Simulation summary

Cd substituting for In (next to 6 In and 6 Ti) in ZrTiInN (P-6m2, #187) (1 of 8 replaced) was studied in GGA-PBE, where its lattice constant a equals 3.191 Å, its lattice constant c equals 14.60 Å, its mean distance from the doped site to its 12 nearest neighbours equals 3.105 Å and its change in volume per atom equals -0.013 %.
Within r2SCAN meta-GGA, N substituting for O (next to 2 Ta and 1 W) in TaWO4 (Cmmm) (1 in 16) is found to have a lattice constant a of 6.986 Å, a lattice constant b of 7.040 Å, a lattice constant c of 2.802 Å, a mean distance from the doped site to its 3 nearest neighbours of 1.993 Å and a change in volume per atom of 0.351 %.
WMoTe4 (P-3m1, #164) was studied in rVV10, where its lattice constant a equals 3.598 Å and its lattice constant c equals 28.48 Å.
Within GGA-PBE, Ag substituting for Cu in roquesite (CuInS2) (1 of 8 replaced) is found to have a lattice constant a of 5.616 Å, a lattice constant c of 11.29 Å, a mean distance from the doped site to its 4 nearest neighbours of 2.532 Å and a change in volume per atom of 1.722 %.
Within GGA-PBE, Co2NiSi6 (Immm, #71) is found to have a lattice constant a of 3.799 Å, a lattice constant b of 5.373 Å, a lattice constant c of 11.38 Å, a density of 4.932 g/cm³, a mean distance to the nearest neighbour of 2.316 Å and a shortest distance between two atoms of 2.310 Å.
Within GGA-PBE, Zn2SeTe (P3m1, #156) is found to have a lattice constant a of 4.202 Å and a lattice constant c of 13.79 Å.
Within r2SCAN meta-GGA, Sb substituting for Sn in SnGe3 (P3m1, #156) (doped with 11.1% antimony) is found to have a lattice constant a of 4.168 Å, a lattice constant c of 6.889 Å, a mean distance from the doped site to its 4 nearest neighbours of 2.653 Å and a change in volume per atom of 0.367 %.
Within GGA-PBEsol, Zn substituting for Ag (site 1 of 2) in epsilon-Ag3Sn (doped with 8.33% zinc) is found to have a lattice constant a of 4.753 Å, a lattice constant b of 5.903 Å, a lattice constant c of 5.157 Å, a mean distance from the doped site to its 12 nearest neighbours of 2.938 Å and a change in volume per atom of -0.422 %.
Within GGA-PBEsol, Ge2Si3 (P-1, #2) is found to have a lattice constant a of 3.914 Å, a lattice constant b of 5.529 Å and a lattice constant c of 10.35 Å.
A freestanding sheet of Pb3SnI8 was studied in GGA-PBEsol, where its lattice constant a equals 4.519 Å, its lattice constant b equals 15.65 Å, its mean distance to the nearest neighbour equals 3.195 Å, its height between the outermost atoms equals 3.740 Å and its mean distance from Sn to its 6 nearest neighbours equals 3.170 Å.
HfTaNbC3 (I4mm, #107) was studied in GGA-PBE, where its lattice constant a equals 3.206 Å, its lattice constant c equals 13.58 Å, its density equals 11.62 g/cm³, its mean distance to the nearest neighbour equals 2.243 Å and its shortest distance between two atoms equals 2.227 Å.
orthorhombic NiGe was studied in GGA-PBEsol, where its lattice constant a equals 5.316 Å, its lattice constant b equals 3.440 Å, its lattice constant c equals 5.734 Å, its density equals 8.319 g/cm³, its mean distance to the nearest neighbour equals 2.322 Å and its shortest distance between two atoms equals 2.322 Å. Experimentally, it has a = 5.381, b = 3.428, c = 5.811 Å (on the paper's own axes).